formula & symmetry & case & method & remark & result & measured \\
\hline
BiInK$_2$Br$_6$ & R3 & - & PET-OMat-S (machine-learned potential) & - & ΔE$_f$ -1.3 eV per atom & - \\
rutile TiO2 & P42/mnm & - & r²SCAN+D3(BJ) & - & atomic volume 10 Å³/atom & volume = 10.38 Å³/atom (diffraction) \\
Ge$_2$Si & I$\bar{4}$m2 & +3% shear deformation between [001] and [110] & HSE & - & calculated E$_{gap}$ 0.9 eV & - \\
Al$_2$CuNiPt$_2$Ti$_2$ & P$\bar{4}$m2 & uniaxially strained by -1% along [001] & r²SCAN & - & D(E) averaged from about 0.2 eV below to about 0.2 eV above E$_F$ 0.596 states/eV per atom; E(ε) − E(0) 0.173 meV atom⁻¹; stress along the uniaxial loading direction (positive for tension) -0.418 GPa & - \\
Ag$_2$TeF$_6$ & P$\bar{3}$1m & - & GGA-PBEsol & doubtful: it relaxed to a cell whose proportions differ from the given one's by over 8% & directionally averaged hole effective mass (harmonic mean) 0.997 m0; single-crystal elastic constant C11 53.18 GPa; single-crystal elastic constant C12 46.70 GPa; single-crystal elastic constant C13 59.23 GPa; single-crystal elastic constant C33 82.19 GPa & - \\
Ga2Al2N3Sb & Cm & - & r²SCAN & - & D(E) averaged from about 0.2 eV below to about 0.2 eV above E$_F$ 0.180 states/eV per atom & - \\
SnCdO$_3$ & P2$_1$/m & under uniaxial strain of -2.25% in the [010] direction, other dimensions fixed & HSE12 & - & calculated E$_{gap}$ 3.0 eV & unstrained SnCdO3 (Pnma): band gap = 3.0 eV (powder) \\
Mo2RhAg & Pmmm & - & GGA-PBEsol & - & bulk modulus 237 GPa & - \\
Cu$_2$AuAgCa$_2$Si$_4$ & C222 & - & LDA & doubtful: it includes the strain energy of another functional's geometry & alloy formation enthalpy from the I$\bar{4}$m2 parent compounds CaAgCuSi$_2$ and CaAuCuSi$_2$ -0.012 meV atom⁻¹ & - \\
N$_2$Te$_3$O & Cc & - & rVV10 & - & ΔE$_f$ 0.4 eV per atom & - \\
RhCoLa & Imma & using the LaIrRh cell parameters & GGA-PBEsol & without LO-TO splitting & ω$_{max}$(Γ) 198 cm⁻¹ & - \\
Ga$_4$Ta$_2$Sc & I4/mmm & - & MACE-MPA-0 (machine-learned potential) & - & isotropic shear modulus μ (Hill approximation) 60.15 GPa; Young's modulus (Voigt–Reuss–Hill average) 155.3 GPa; single-crystal elastic constant C11 186.8 GPa; single-crystal elastic constant C12 106.5 GPa; single-crystal elastic constant C13 76.71 GPa; single-crystal elastic constant C33 219.7 GPa & - \\
In$_2$GaScS$_6$ & Pm & - & GGA-PBEsol & - & bulk modulus 34 GPa & - \\
AlMoN$_2$ & I4$_1$/amd & - & GGA-PBEsol & without LO-TO splitting & ω$_{max}$(Γ) 699 cm⁻¹ & - \\
LuInV2O8 & I-4 & - & PET-OMat-S (machine-learned potential) & - & wavenumber of the lowest-lying optical phonon at the Brillouin zone centre (negative if imaginary) 112.5 cm⁻¹ & - \\
WTi$_2$C$_2$ & R3m & - & HSE & - & atomic volume 11 Å³/atom & - \\
Pd3In & Pm-3m & +1.6% uniaxial strain along [110] & WC & - & atomic volume 16 Å³/atom & - \\
SrCa3Ge4 & Cm & - & GGA-PBEsol & - & bulk modulus 48 GPa & - \\
TiPdPtGa & F-43m & - & GGA-PBEsol & without LO-TO splitting & ω$_{max}$(Γ) 202 cm⁻¹ & - \\
Au$_3$PdScHf & Imm2 & - & vdW-DF-cx & doubtful: it includes the strain energy of another functional's geometry & ΔE$_f$ -0.8 eV per atom & - \\
ordered Ta$_{0.75}$Nb$_{0.25}$Rh & I4/mmm & - & MS1 & - & calculated E$_{gap}$ 0.0 eV & - \\
W4Mo & P-1 & - & HSE & - & D(E) averaged from about 0.4 eV below to about 0.4 eV above E$_F$ 0.354 states/eV per atom & - \\
α-LiFeO2-type InLiO$_2$ & - & - & SevenNet-l3i5 (machine-learned potential) & - & ΔE$_f$ -1.7 eV per atom & - \\
MnCdTe$_2$ & Pmm2 & using the CdZnTe$_2$ cell parameters & HSE & - & calculated E$_{gap}$ 1.7 eV & unstrained MnCdTe2 (alloy, F-43m): band gap = 2.1 eV (293 K, optical absorption edge) \\
MoPt2-type Pt$_2$V & - & biaxial ε$_∥$ = -0.75%, (010) plane & PBEsol+DMFT & - & long-time d-shell moment in the paramagnet (maximum over sites) 0.303 μB; largest unscreened (instantaneous) d-shell local moment 1.904 μB; quasiparticle mass enhancement factor m*/m$_b$ 1.252 & - \\
YLaCa$_4$N$_4$ & P2/m & - & GGA-PBEsol & - & ΔE$_f$ -1.1 eV per atom & - \\
AuYBaTe$_3$ & P2$_1$/m & - & r²SCAN & - & atomic volume 34 Å³/atom & - \\
PbCa$_3$F$_8$ & Pm$\bar{3}$m & biaxial ε$_∥$ = -0.8%, (001) plane & B3PW91 & - & calculated direct band gap 7.414 eV & - \\
GaCu$_2$BTe$_4$ & I$\bar{4}$ & uniaxially strained by -0.5% along [100] & r²SCAN+D4 & - & calculated direct band gap 1.303 eV & - \\
In$_2$CaS$_3$O & Cm & using the CaBi$_2$S$_3$O cell parameters & SevenNet-l3i5 (machine-learned potential) & without LO-TO splitting & ω$_{max}$(Γ) 397 cm⁻¹ & - \\
CH$_2$N$_4$ & P1 & under an applied pressure of 6 GPa & r²SCAN+D3(BJ) & - & atomic volume 8 Å³/atom & - \\
Hg$_5$Pb$_3$S$_6$Se$_2$ & P3m1 & using the Cd$_3$Hg$_5$S$_6$Se$_2$ cell parameters & PET-OMat-S (machine-learned potential) & without LO-TO splitting & ω$_{max}$(Γ) 286 cm⁻¹ & - \\